DFT results

C2N4O4Se3 (C2/c)
functional: r2SCAN+D3(BJ)-ATM
formation energy: 0.35 eV per atom

Sr2RhCdN (P4/mmm)
functional: DFT (PBEsol)
density of states within about 0.2 eV of the Fermi level: 0.395 states/eV per atom

rhombohedral Pb$_2$HgZn$_2$Te$_5$ (No. 160)
functional: MACE-MPA-0 (machine-learned potential)
formation energy: -0.31 eV per atom

tetragonal Sc$_2$FeCo (No. 123)
functional: MACE-MPA-0 (machine-learned potential)
formation energy: -0.19 eV per atom

Ti4SiC2N3 (R3m)
functional: PET-OMat-S (machine-learned potential)
formation energy: -1.08 eV per atom

rock-salt CdO, -1.6% biaxial strain in the (001) plane
functional: DFT (PBEsol)
volume: 12.8 Å³ per atom
expt.: unstrained CdO (Fm-3m): volume 12.95 Å³/atom (diffraction)

trigonal Zr$_3$Se$_2$Te$_4$ (No. 164), -2.25% biaxial strain in the (0001) plane
functional: rVV10
density of states within about 0.2 eV of the Fermi level: 0.319 states/eV per atom
mean in-plane stress, positive in tension: -1.889 GPa

Li2Al2SeS3 (Amm2), P1 order with 50% unlike pairs
functional: BLYP
mean electron effective mass: 0.30 electron masses

SrTlO6Cl (P312)
functional: MS2
remark: doubtful: it includes the strain energy of another functional's geometry
formation energy: -0.42 eV per atom

monoclinic Rb$_2$N$_2$F (No. 12)
functional: DFT (PBEsol)
volume: 21.1 Å³ per atom

Cu2Ga2STe3 (P1)
functional: MACE-MPA-0 (machine-learned potential)
volume: 25.9 Å³ per atom

ZrTiSnS6 (P3m1)
functional: rev-vdW-DF2
formation energy: -1.20 eV per atom